Computed values

Formula & Space group & System & Theory & Remark & Result & experiment \\
\hline
orthorhombic Ta3Hf3Si4 & Amm2 & - & PET-OMat-S (machine-learned potential) & without LO-TO splitting & maximum zone-center phonon frequency (no LO-TO splitting) 459 cm^-1 & - \\
Sn3Te & P4/mmm & - & r2SCAN & - & density 6.690 g/cm^3; average nearest-neighbor distance 3.097 Å; unit-cell parameter a 4.379 Å; c lattice constant 6.260 Å; average nearest-neighbor distance at the 4-coordinate Te site 3.097 Å & - \\
RuCo3Ag & R3m & at 8 GPa & TM & - & net magnetic moment μ 1.08 μB per atom & - \\
cubic Mn3LiC & Pm-3m & - & AM05 & doubtful: it includes the strain energy of another functional's geometry & ΔH_f 0.17 eV atom⁻¹ & - \\
triclinic Fe2As2N3Br3 & P1 & fixed Fe2P2N3Br3 cell & GW (G0W0 from r²SCAN) & - & calculated E_g^dir 1.838 eV & - \\
monoclinic PbBa4SeI2 & P2/m & biaxially strained by -3% in the (001) plane & r2SCAN & - & strain energy 10.76 meV atom⁻¹; mean biaxial stress (tension positive) -1.234 GPa & - \\
orthorhombic SrO2 (strontium peroxide) & Pnma & biaxially strained by -0.8% in the (001) plane & HSE06+BSE & - & binding energy E_b of the lowest-energy direct exciton 2.572 eV & - \\
orthorhombic PbBaNCl & Pmm2 & - & rVV10 & - & electronic density of states near the Fermi level (within about 0.2 eV) 0.285 states/eV per atom; average Fermi velocity 3.878 10⁵ m/s & - \\
trigonal Cd5BeO6 & P3m1 & - & HSE06 & - & volume 15.0 A^3/atom & - \\
CdZn4Se3Te2 & Cm & - & PBEsol & without LO-TO splitting & maximum zone-center phonon frequency (no LO-TO splitting) 212 cm^-1 & - \\
Ba2Si3O8 & P21 & +1.5% biaxial strain in the (001) plane & PBEsol+D3(BJ) & - & strain energy 2.287 meV atom⁻¹; mean biaxial stress (tension positive) 1.629 GPa & - \\
β′-MoO3 & P21/c & at 3 GPa & PET-OMAD-S (machine-learned potential) & - & volume 12.5 A^3/atom & MoO3 (P21/c) at ambient pressure: volume = 13.18 Å³/atom (diffraction) \\